Simulation summary

mBEEF predicts that AlGaAsSb (P3m1, no. 156) (-2.4% biaxial strain in the (0001) plane) has a mean atomic volume of 24.8 Å3/atom.

GGA-PBEsol predicts that SiF3 (Fm-3m) has a mean atomic volume of 14.6 Å3/atom.

PET-MAD-S 1.6 (machine-learned potential) gives KNa4Cl5 (R-3m) a mean atomic volume of 23.6 Å3/atom.

As measured, ZrO2 (P42/nmc) has a volume of 11.16 Å³/atom (diffraction). r2SCAN+D3(BJ) gives t-ZrO2 a mean atomic volume of 11.2 Å3/atom.

r²SCAN gives RuPSe (P2_1/c, no. 14) (at 12 GPa) a mean atomic volume of 15.4 Å3/atom.

GGA-PBEsol predicts that MoWSiGe3 (Cm, no. 8) (-0.5% uniaxial strain along [100]) has a mean atomic volume of 14.4 Å3/atom.

In the lab, unstrained NbN (P-6m2) shows a volume of 10.44 Å³/atom (diffraction). PET-OMat-S (machine-learned potential) gives WC-type NbN (-3% uniaxial strain along [11-20]) a mean atomic volume of 10.9 Å3/atom.

r²SCAN predicts that Hg4Se3Te (R3m, no. 160) has a mean atomic volume of 31.0 Å3/atom.